Computed values

| compound | space group | method | magnetic moment per atom [μB/atom] | lab value |
|---|---|---|---|---|
| MnBaCl4 | I41/amd | r²SCAN+U+rVV10 | 0.00 | - |
| BaFeH2P3O11 | P1 | r²SCAN+U | 0.00 | - |
| RhNb5Te12 | C2/m | r²SCAN+rVV10 | 0.06 | - |
| NpSr2Cs3Se6 | C2/m | r²SCAN+rVV10 | 0.00 | - |
| CrLaSb3 | Pbcm | r²SCAN+rVV10 | 0.00 | saturation moment per atom 0.324 μB (single crystal, SQUID magnetization) |
| AuLa2Ge | P21/m | r²SCAN | 0.14 | - |
| Gd2ZnS2O14Te2 | P-1 | r²SCAN | 0.67 | - |
| CoRh14Pt | Amm2 | r²SCAN | 0.00 | - |
| Ga2CoO4 | P4122 | r²SCAN+U | 0.00 | - |
| Am2Ge | P-62m | r²SCAN | 4.67 | - |
| ZnCoF4 | P21/c | r²SCAN+U | 0.00 | - |
| Ta2TiSr3O9 | C2/m | r²SCAN+U | 0.00 | - |
| K2Gd2Sb2Se9 | C2/m | r²SCAN+rVV10 | 0.00 | - |
| Y3La2 | Pnma | r²SCAN | 0.00 | - |
| AlMn6Ge | P4/mmm | r²SCAN | 0.03 | - |
| Ce2Rh2Tl | P4/mbm | r²SCAN | 0.00 | - |
| ZnPd2Mn | Pmmm | r²SCAN | 0.00 | - |
| Al5Co4Mn | P4/mmm | r²SCAN | 0.00 | - |
| RuCaSr2O6 | Fm-3m | r²SCAN | 0.20 | - |
| Th2CeCs3Se6 | C2/m | r²SCAN+rVV10 | 0.14 | - |
| RhNiCeSi2 | P4/nmm | r²SCAN | 0.00 | - |
| Sc3Mn3Se8 | R-3m | r²SCAN | 0.00 | - |
| Ni3Sr8N8 | C2/m | r²SCAN | 0.00 | - |
| EuLi2GeS4 | I-42m | r²SCAN | 0.00 | - |
| Cu2Sc2Ge4O13 | P21/m | r²SCAN | 0.00 | - |
| MgPuO4 | P21/c | r²SCAN | 0.33 | - |
| EuSbO2I | Cmcm | r²SCAN | 1.40 | - |
| PaPdNaTe3 | Cmcm | r²SCAN+rVV10 | 0.00 | - |
| Be13U | Fm-3c | r²SCAN | 0.00 | - |
| Ag2Rb3O4 | Cmcm | r²SCAN | 0.00 | - |
| RuLi5O6 | C2/m | r²SCAN | 0.08 | - |
| MnCuTl2Br5 | Cmc21 | r²SCAN+U+rVV10 | 0.00 | - |